Calculated properties

Within r²SCAN+rVV10, the monoclinic ClF2Ga(100) surface in P21/c, no. 14 (remark: the crystal distorts in a learned potential) is found to have a VBM depth below vacuum (semi-local functional) of 8.73 eV and an electron affinity (semilocal DFT) of 3.81 eV. Within an estimate of Ce³⁺'s light (PBEsol ΔSCF and a learned potential's force constants), monoclinic CaO4SiSr in P21/c, no. 14 is found to have a predicted Stokes shift ΔS of the Ce³⁺ activator of 0.35 eV and an est. emission FWHM per band (Ce³⁺ doublet, 300 K) of 235 meV. Within r²SCAN, the orthorhombic AuSeTl(110) surface in Cmcm, no. 63 is found to have a surface energy of 0.14 J m⁻². Within r²SCAN, Os2TiGe in Fm-3m (elements: metals) is found to have a minimum site-exchange energy of two unlike atoms of 0.68 eV. Within r²SCAN, the tetragonal Al14Ca12O33(121) surface in I-4, no. 82 (remark: may be polar) is found to have a surface energy of 1.24 J m⁻². Within r²SCAN, rhombohedral C2Cl2Zr3 in R-3m, no. 166 is found to have a G of 32 GPa and a modulus of elasticity in tension of 80 GPa. orthorhombic Be5Hg3Te10Zn2 in C222, no. 21 was studied in r²SCAN, where its G equals 27 GPa and its modulus of elasticity in tension equals 70 GPa. the orthorhombic Er2Se2Te(011) surface in Immm, no. 71 was studied in r²SCAN+rVV10, where its surface energy equals 0.49 J m⁻². tetragonal Ga4Ni in I4/mmm, no. 139 was studied in r²SCAN, where its mass density equals 6.71 g/cc, its E_compound − E_competing phases equals 77 meV per atom, its cohesive energy of the solid equals 3.35 eV per atom and its total density of states (TDOS) at E_F equals 0.40 per eV per atom. Within r²SCAN, trigonal Ca2GeS4Sr in P3m1, no. 156 is found to have an E_f of -1.90 eV per atom. Within a fit to the RPA's screening (on r²SCAN's bands), trigonal Bi2MgO6 in P-31m, no. 162 is found to have a screening wavenumber of 1.36 Å⁻¹. the tetragonal Mn3P(110) surface in I-4, no. 82 was studied in r²SCAN, where its vacuum work function equals 3.85 eV. triclinic Ni9O14 in P-1, no. 2 was studied in r²SCAN+U, where its net magnetization equals 0.35 μB per atom. tetragonal AgAlI4 in P-42c, no. 112 was studied in r²SCAN+rVV10, where its G equals 5 GPa and its modulus of elasticity in tension equals 14 GPa. RbYGeO4 in Pnma was studied in r²SCAN+rVV10, where its E_f equals -2.60 eV per atom. Within r²SCAN, hexagonal BCRe2 in P-6m2, no. 187 is found to have a surface energy γ of the lowest-energy face in its most stable termination at the carbon-rich limit of 3.63 J m⁻². rhombohedral B3Be3F4NaO9Sr3 in R3m, no. 160 was studied in r²SCAN, where its net magnetization equals 0.00 μB per atom. Within r²SCAN, NiGa2 in I4/mmm is found to have a net magnetization of 0.00 μB per atom. chalcopyrite As2CdGe in I-42d, no. 122 was studied in a fit to the RPA's screening (on r²SCAN's bands), where its screening wavenumber equals 1.17 Å⁻¹. Within RPBE, Ni2Ge in Pnma (slab: large) (remark: +0.28 eV on another face) is found to have a hydrogen adsorption energy minus chlorine adsorption energy calculated with the RPBE functional of 0.76 eV. Within r²SCAN, the tetragonal Au2Cd8HgLa(210) surface in I41/amd, no. 141 (slab: large) is found to have a hydrogen adsorption energy calculated with the r²SCAN functional of -0.22 eV, a ΔE_ads(CO) at the r²SCAN level of -0.75 eV and a r2SCAN adsorption energy of H relative to that of CO of 0.54 eV. CsWO3F in P-1 was studied in r²SCAN, where its bulk modulus B_0 equals 27 GPa. Within band alignment (HSE06, as a correction to r²SCAN+rVV10), the monoclinic CuNbO3(110) surface in C2/m, no. 12 is found to have a lowest carrier injection barrier from InP calculated with the HSE06 hybrid functional of -0.69 eV, a HSE06 valence band offset (hole barrier) from InP at the most stable surface of 1.52 eV and a ΔE_c relative to InP (HSE06, most stable surface) of -0.69 eV. Within r²SCAN, a neutral N vacancy in Mn2FeCr5N8 in P4/mmm is found to have a net moment change per monovacancy (ΔM_vac) of 1.96 μB.